DFT results

GeSi₁₁ (No. 21) by GFN1-xTB (tight binding) -> D(E) averaged from about 0.4 eV below to about 0.4 eV above EF 0.517 states/eV per atom
LaNi₃B (No. 74) by PBE -> formation energy -0.44 eV atom⁻¹
Co2As (P4/nmm) by r2SCAN -> D(E) averaged from about 0.2 eV below to about 0.2 eV above EF 0.639 states/eV per atom, spin polarization near the Fermi level -45.85 %, largest atomic spin magnetic moment 1.540 μB
KH2PO3Te (Cm) by PBE0@PBE -> calculated band gap Eg 4.82 eV
Na₂SiO₃ (No. 36), +2% (010) biaxial strain by PBEsol (remark: without LO-TO splitting) -> highest phonon wavenumber at q = 0 (without LO–TO splitting) 992 cm⁻¹
GeSi₄C₅ (No. 160) by PET-MAD-S 1.6 (machine-learned potential) -> volume 10.7 Å3/atom
HfRh₃ (No. 221) by MACE-MPA-0 (machine-learned potential) -> formation energy -0.76 eV atom⁻¹
GeSiO₄ (No. 3), uniaxial strain ∥ [001]: -1% by r2SCAN -> volume 13.0 Å3/atom
ScInAl₂N₄ (No. 6) by SevenNet-l3i5+D3(BJ) (machine-learned potential) -> volume 12.4 Å3/atom
1T-ZrSe₂ by LDA -> volume 23.8 Å3/atom
Se (No. 55) by PBE+D3(BJ) -> volume 22.1 Å3/atom [experiment: Se (P21/c): volume = 30.28 Å³/atom (diffraction)]
Ca₂ZrSnO₆ (No. 123) by rigid-ion Morse (force field) -> lowest optical-branch frequency at the BZ center (negative for an imaginary mode) -75.48 cm⁻¹